Simulation summary

## SrCaS2 (R-3m), +1% biaxial strain in the (10-10) plane
r2SCAN meta-GGA results
volume: 25.7 Å3/atom

## orthorhombic InGa4Sb5 (No. 44)
PET-OMat-S (machine-learned potential) results
volume: 31.2 Å3/atom

## HgZnSSe (R3m), -1.5% biaxial strain in the (0001) plane
r²SCANh results
volume: 23.7 Å3/atom

## cubic Hf3N4
mBEEF results
volume: 10.6 Å3/atom
experiment: volume 10.75 Å³/atom (diffraction)

## BaIrGe (P4/nmm)
SevenNet-0 (machine-learned potential) results
volume: 29.1 Å3/atom

## orthorhombic Y3Sc2AlN6 (No. 65)
PET-OMAD-S (machine-learned potential) results
volume: 12.6 Å3/atom

## kesterite Cu2ZnSnS4
BEEF-vdW results
volume: 20.9 Å3/atom
experiment: volume 20.02 Å³/atom (293 K, diffraction)

## hexagonal IrRuGe (No. 189)
HSE06 hybrid DFT results
volume: 14.4 Å3/atom

## monoclinic In2Ga2PNAs2 (No. 6)
PET-OMat-S (machine-learned potential) results
volume: 22.2 Å3/atom

## chalcopyrite CuBSe2
HSE06 hybrid DFT results
volume: 17.0 Å3/atom

## tetragonal MgZnC4N4S4 (No. 82)
r²SCAN+rVV10+SOC results
remark: doubtful: it relaxed to a cell whose proportions differ from the given one's by over 8%
volume: 18.2 Å3/atom

## monoclinic La2Pt2IBr (No. 12)
r²SCAN+D3(BJ) results
volume: 31.1 Å3/atom